Simulation summary

Co(C10H8N2)(C2O4) [No. 5]
functional: HSE06 hybrid DFT
calculated least direct gap: 3.14 eV

ε-gallium telluride
functional: r2SCAN+rVV10
calculated least direct gap: 1.10 eV
calculated band gap with spin-orbit coupling: 0.60 eV
lab value: GaTe (P63/mmc): smallest direct gap 1.45 eV (film, optical transmission); GaTe (layered, C2/m): band gap 1.8 eV (0 K)

yttrium pyrosilicate [No. 11]
functional: GW (G₀W₀@r2SCAN)
calculated least direct gap: 8.29 eV
quasiparticle weight at valence top: 0.79
quasiparticle weight at conduction bottom: 0.86
calculated band gap with spin-orbit coupling: 8.16 eV
calculated least direct gap with spin-orbit coupling: 8.29 eV

Cr2MnLi3S6 [No. 12]
functional: HSE06 hybrid DFT
calculated least direct gap: 0.91 eV

Mg(ClO4)2·2H2O [No. 12]
functional: HSE06 hybrid DFT
calculated least direct gap: 7.86 eV
calculated band gap with spin-orbit coupling: 7.83 eV

ScCeTl2Te4 [No. 10]
functional: HSE06 hybrid DFT
calculated least direct gap: 0.94 eV

Na3Cd2SbS6 [C2/m]
functional: HSE06 hybrid DFT
calculated least direct gap: 1.76 eV
calculated band gap with spin-orbit coupling: 1.65 eV
calculated least direct gap with spin-orbit coupling: 1.77 eV

MgBi2S4 [No. 166]
functional: HSE06 hybrid DFT
calculated least direct gap: 1.76 eV
calculated band gap with spin-orbit coupling: 1.07 eV
calculated least direct gap with spin-orbit coupling: 1.07 eV

antimony(V) oxide [No. 65]
functional: HSE06 hybrid DFT
calculated least direct gap: 2.06 eV
calculated band gap with spin-orbit coupling: 1.29 eV
calculated least direct gap with spin-orbit coupling: 2.06 eV
lab value: Sb2O5 (phase not stated): band gap 3.0 eV (anodic passive film on the metal)

VRb2I5Br [No. 42]
functional: HSE06 hybrid DFT
calculated least direct gap: 0.37 eV

Li3CmSe3 [No. 148]
functional: HSE06 hybrid DFT
calculated least direct gap: 3.81 eV
calculated band gap with spin-orbit coupling: 3.06 eV

CoU2F10·8H2O [No. 14]
functional: HSE06 hybrid DFT
calculated least direct gap: 3.52 eV

CH6N6O [No. 14]
functional: HSE06 hybrid DFT
calculated least direct gap: 5.45 eV
calculated band gap with spin-orbit coupling: 5.33 eV

NpCeRb2S4 [No. 10]
functional: HSE06 hybrid DFT
calculated least direct gap: 2.12 eV

Na3P3O6N3H3·H2O [No. 5]
functional: HSE06 hybrid DFT
calculated least direct gap: 6.69 eV
calculated band gap with spin-orbit coupling: 6.57 eV

Re3CsSe4Br2 [No. 14]
functional: HSE06 hybrid DFT
calculated least direct gap: 2.32 eV
calculated band gap with spin-orbit coupling: 2.03 eV
calculated least direct gap with spin-orbit coupling: 2.21 eV

PaNaRbBr6 [No. 163]
functional: HSE06 hybrid DFT
calculated least direct gap: 3.39 eV

PbTl2P2O7 [No. 155]
functional: HSE06 hybrid DFT
calculated least direct gap: 4.62 eV
calculated band gap with spin-orbit coupling: 3.37 eV
calculated least direct gap with spin-orbit coupling: 4.04 eV

C7H7NO2S [No. 14]
functional: HSE06 hybrid DFT
calculated least direct gap: 2.80 eV
calculated band gap with spin-orbit coupling: 2.80 eV

GaFeNiO4 [No. 74]
functional: HSE06 hybrid DFT
calculated least direct gap: 3.23 eV

ZnPtF6 [P-31c]
functional: HSE06 hybrid DFT
calculated least direct gap: 4.35 eV
calculated band gap with spin-orbit coupling: 4.15 eV
calculated least direct gap with spin-orbit coupling: 4.24 eV

UHSBr [No. 160]
functional: HSE06 hybrid DFT
calculated least direct gap: 2.70 eV

VCoO4 [No. 12]
functional: HSE06 hybrid DFT
calculated least direct gap: 3.29 eV
calculated band gap with spin-orbit coupling: 3.27 eV

chromium antimonate [No. 65]
functional: HSE06 hybrid DFT
calculated least direct gap: 3.07 eV
calculated band gap with spin-orbit coupling: 2.98 eV